{"formula": "IrCo₃Si₈", "sg": "Cmmm, No. 65", "xc": "r2SCAN+rVV10", "average DOS within approximately ±0.4 eV of the Fermi level [states/eV per atom]": 0.294}
{"formula": "PtSi", "sg": "Pmmn, No. 59", "xc": "MS2", "average DOS within approximately ±0.2 eV of the Fermi level [states/eV per atom]": 0.131}
{"formula": "Ta₂W₂CN₃", "sg": "Imm2, No. 44", "case": "[100] axis strained uniaxially by -1.2%", "xc": "r2SCAN", "longest C bond length in the first coordination shell [angstrom]": 2.215, "mean strain normal to the load axis [%]": 0.246}
{"formula": "2H-SiC", "sg": "P6₃mc, No. 186", "xc": "PBE+D3(BJ)", "structural energy difference relative to the P3m1 form [meV per atom]": 4.06}
{"formula": "YScInN3", "sg": "P3m1", "case": "-3% biaxial strain in the (0001) plane", "xc": "PBE", "lattice strain Δd/d_0 of the (0001) planes [%]": 1.584}
{"formula": "ZrMoN₂", "sg": "P-3m1, No. 164", "case": "5 GPa", "xc": "MACE-MPA-0 (machine-learned potential)", "volume [Å³ per atom]": 11.2}
{"formula": "SnSi4C5", "sg": "P3m1", "case": "-3% uniaxial strain along [1-100]", "xc": "PBE", "lattice constant a [angstrom]": 3.132, "lattice constant c [angstrom]": 13.19, "crystal density [g/cm³]": 4.234, "average nearest-neighbor distance [angstrom]": 1.908, "min. C–1NN distance [angstrom]": 1.852, "longest C bond length in the first coordination shell [angstrom]": 2.055}
{"formula": "SnWS₂Se₂", "sg": "P-6m2, No. 187", "xc": "PBE", "average DOS within approximately ±0.2 eV of the Fermi level [states/eV per atom]": 0.295}
{"formula": "Mg₄NSbCl₂", "sg": "I-4m2, No. 119", "xc": "r2SCAN+D3(BJ)", "remark": "doubtful", "directionally averaged hole effective mass (harmonic mean) [m₀]": 0.568}
{"formula": "MoP", "sg": "P-6m2", "case": "+1% biaxial strain in the (0001) plane", "xc": "PBE", "volume [Å³ per atom]": 14.8, "experiment": "unstrained MoP (P-6m2): volume 14.35 Å³/atom (diffraction)"}
{"formula": "GaAl₇N₈", "sg": "P3m1, No. 156", "case": "(0001) plane strained biaxially by -2.25%", "xc": "SevenNet-l3i5 (machine-learned potential)", "strain energy [meV per atom]": 15.65, "average of the two in-plane principal stresses (tension taken as positive) [GPa]": -10.78}
{"formula": "AlSb", "sg": "F-43m", "xc": "GW (G0W0@PBE)", "theoretical E_g (direct) [eV]": 2.352, "experiment": "smallest direct gap 2.22 eV (zincblende, 298 K, electroreflectance)"}
{"formula": "Li₃PS₂Se₂", "sg": "Fmm2, No. 42", "xc": "rSCAN", "directionally averaged hole effective mass (harmonic mean) [m₀]": 1.483}
{"formula": "PbCdTe₂", "sg": "R3m, No. 160", "xc": "SevenNet-l3i5 (machine-learned potential)", "minimum optical phonon frequency ω_min at the Γ point (imaginary modes negative) [1/cm]": 12.90}
{"formula": "NbTa₃Si₄", "sg": "Pmmm, No. 47", "xc": "PBE", "crystal density [g/cm³]": 9.807, "average nearest-neighbor distance [angstrom]": 2.597, "lattice constant a [angstrom]": 3.567, "lattice parameter b [angstrom]": 4.702, "lattice constant c [angstrom]": 7.552, "mean Ta-site bond distance (CN = 12) [angstrom]": 2.855}
{"formula": "GeSiO4", "sg": "P63mc", "xc": "rigid-ion Morse (force field)", "volume [Å³ per atom]": 18.9}
{"formula": "stannite-type CuZn₂InSe₄", "case": "2 GPa", "xc": "HSE06", "theoretical band gap [eV]": 1.40}
{"formula": "MgZnSiGeO₆", "sg": "R3, No. 146", "case": "[0001] axis strained uniaxially by +0.5%", "xc": "PBE", "strain energy [meV per atom]": 0.136, "applied uniaxial stress (σ > 0 for tension) [GPa]": 1.269}
{"formula": "HfZr₂SnS₈", "sg": "I-4, No. 82", "case": "2 GPa", "xc": "PBEsol", "directionally averaged hole effective mass (harmonic mean) [m₀]": 0.506}
{"formula": "CoNi3Si8", "sg": "Cmmm", "case": "+3% uniaxial strain along [001]", "xc": "MACE-MPA-0 (machine-learned potential)", "strain energy [meV per atom]": 5.935, "applied uniaxial stress (σ > 0 for tension) [GPa]": 4.771}
{"formula": "NaMgAs", "sg": "P4/nmm, No. 129", "case": "(001) plane strained biaxially by -0.75%", "xc": "PBEsol", "remark": "doubtful", "average high-frequency dielectric constant": 8.238}
{"formula": "Ti4C3N", "sg": "Pm-3m", "xc": "PBEsol", "average DOS within approximately ±0.2 eV of the Fermi level [states/eV per atom]": 0.221, "polycrystalline shear modulus in the Voigt-Reuss-Hill approximation [GPa]": 208.1, "modulus of elasticity (Hill average) [GPa]": 499.3, "second-order elastic constant C11 [GPa]": 585.8, "second-order elastic constant C12 [GPa]": 123.2, "second-order elastic constant C44 [GPa]": 193.8}
{"formula": "Zn₅S₄Te", "sg": "R3m, No. 160", "xc": "PBE+D3(BJ)", "remark": "doubtful: the gap is so narrow that the bands may be inverted", "CBM effective mass [m₀]": 0.14}
{"formula": "Th₂AsN₂", "sg": "I4/mmm, No. 139", "case": "2 GPa", "xc": "PET-OMat-S (machine-learned potential)", "volume [Å³ per atom]": 20.7}
{"formula": "D022-TiGa₃", "xc": "LDA", "average DOS within approximately ±0.2 eV of the Fermi level [states/eV per atom]": 0.341, "mean carrier speed at the Fermi energy [10⁵ m/s]": 5.730}
{"formula": "KHg₂", "sg": "Imma, No. 74", "xc": "PBE", "average DOS within approximately ±0.2 eV of the Fermi level [states/eV per atom]": 0.512}
{"formula": "ZrCr₂N₃", "sg": "P-3m1, No. 164", "case": "in the ZrTi₂N₃ lattice", "xc": "optB86b-vdW", "highest spin moment of any atom [μ_B]": 2.517}
{"formula": "MgBeSe₄", "sg": "P2₁/c, No. 14", "xc": "rSCAN", "theoretical E_g (direct) [eV]": 1.577}
{"formula": "WMoO₆", "case": "two-dimensional crystal", "xc": "HSE06", "theoretical E_g (direct) [eV]": 3.354}
{"formula": "Cr₅CuGe₃", "sg": "P6₃/mcm, No. 193", "xc": "PBE", "net magnetization [μB per atom]": 0.78}
{"formula": "rock-salt CdS", "sg": "Fm-3m", "xc": "HSE06", "theoretical band gap [eV]": 1.22, "experiment": "CdS (greenockite, P63mc): band gap 2.4 eV"}
{"formula": "Sr₂HfZrO₆", "sg": "P2₁/c, No. 14", "case": "(001) plane strained biaxially by +1.6%", "xc": "HSE06@PBE", "theoretical band gap [eV]": 5.61}